First-principles data

* ordered Ga0.25Al0.75N [C2/m, #12], 8 GPa: HSE06 hybrid DFT calculated smallest direct gap 5.181 eV [experimental value: Ga0.25Al0.75N (alloy, P63mc): band gap = 5.2 eV (film, doped, 295 K, photoluminescence)]
* O [Cmcm], at 3 GPa: rVV10 calculated smallest direct gap 0.789 eV